DFT results

When YPt3 (Pm-3m) is measured, the volume is 16.84 Å³/atom (diffraction). According to PET-MAD-S 1.6 (machine-learned potential), L12 YPt$_3$ has a volume of 17.3 Å³ per atom.
At the rev-vdW-DF2 level, hexagonal NbSe$_2$ [P6$_3$/mmc, #194] (-1% biaxial strain in the (0001) plane) shows a density of states within about 0.4 eV of the Fermi level of 0.608 states/eV per atom, an energy relative to the unstrained cell of 2.480 meV/atom and a mean in-plane stress, positive in tension of -1.847 GPa.
Measurements on ZnCu2GeS4 (I-42m) find a density of 4.354 g/cm³ (stannite, 300 K, X-ray). According to DFT (PBEsol), stannite-type ZnCu₂GeS₄ has a density of 4.486 g/cm³ and a mean distance to the nearest neighbour of 2.268 Å.
According to hybrid DFT (HSE06), Nd2CoO4 [I4/mmm] (remark: doubtful: the run may have ended in a false, metastable or unconverged electronic or spin state) has a density of states within about 0.2 eV of the Fermi level of 0.579 states/eV per atom and a spin polarisation near the Fermi level of 99.98 %.